Calculated properties

With BLYP, we obtain for a (100)-oriented surface of TiGeSi (space group Fdd2) (3.7 Å thick film) a work function of 3.69 eV.
With LDA, we obtain for MgH4ZnO4 (space group P2/m) a formation energy of -1.80 eV/atom.
With MACE-MPA-0 (machine-learned potential), we obtain for Ti2RuAl3 (space group I-4m2) an elastic constant C44 of 88.46 GPa and a Poisson's ratio (Hill average) of 0.275.
With PBE+D3, we obtain for the (11-20) surface of Mg2ZnS3 (space group P-3m1) (5.4 Å film) an electron affinity of 4.37 eV.
With HSE06@PBE, we obtain for a (11-20) film of RbSrCO3F (about 8 Å thick, with S for the outermost O) a calculated band gap of 4.23 eV.
Calculations on a 2D slab of SnSSe (space group P6$_{3}$mc) (thickness 1 layer) with PBE+D3(BJ) yield a cleavage energy of 0.34 J/m2.
Calculations on a neutral Sb vacancy (site 3 of 3) in Ga2Al2AsSb3 (space group R3m) (32-atom cell, from the pure elements) with PBEsol yield a formation energy of 2.96 eV.
Calculations on a neutral germanium interstitial in SnGePAs (space group Cm) (simulation box of 36 atoms) with PBE yield a density of states within about 0.4 eV of the Fermi level of 0.278 states/eV per atom.
Calculations on SnO$_{2}$ (space group P3$_{1}$21) with MACE-MPA-0 (machine-learned potential) yield a shear modulus (Hill average) of 4.45 GPa, a Young's modulus (Hill average) of 10.46 GPa, an elastic constant C11 of 15.88 GPa, an elastic constant C12 of 4.97 GPa, an elastic constant C13 of -1.51 GPa and an elastic constant C33 of 14.00 GPa. Experiment gives SnO2 (P42/mnm) a shear modulus of 98 GPa (polycrystal, ultrasonic) and a Young's modulus of 230 GPa (typical, dense ceramic).
Calculations on SnSi$_{5}$C$_{6}$ (space group Cm) with r2SCAN yield a lattice constant a of 11.76 Å, a lattice constant b of 3.149 Å and a lattice constant c of 7.532 Å.
With revPBE+D3(BJ), we obtain for Cd substituting for Ga in α-Ga2O3 (space group R-3c) (12.5% Cd) a net spin moment of the cell of 1 μB and a largest spin moment on one atom of 0.161 μB.
With WC, we obtain for a (100)-oriented surface of In$_{2}$PAs (space group Pmn2$_{1}$) (4.3 Å thick film) an ionization potential of 5.27 eV.
Calculations on Ga2AlP2As (space group P3m1) with PET-MAD-S 1.6 (machine-learned potential) (remark: without LO-TO splitting) yield a highest zone-center phonon of 419 cm-1.
With PBE0, we obtain for selenium replacing chlorine (next to 6 K) in K$_{2}$NaCl$_{3}$ (space group P-3m1) (8.33% selenium-substituted, +1.5% equibiaxial strain in (0001) ∥ cubic {111}) a calculated widest gap near the Fermi level of 4.128 eV, a calculated gap between filled and empty levels of 0.000 eV, a net spin moment of the cell of 1 μB and a largest spin moment on one atom of 0.537 μB.
With PBEsol, we obtain for a neutral germanium interstitial in GeSiO$_{4}$ (space group C222$_{1}$) (24-atom supercell, elemental reference states) a formation energy of 2.73 eV.
Calculations on BaAlSiH (space group P3m1) with PBE yield a calculated band gap of 0.66 eV.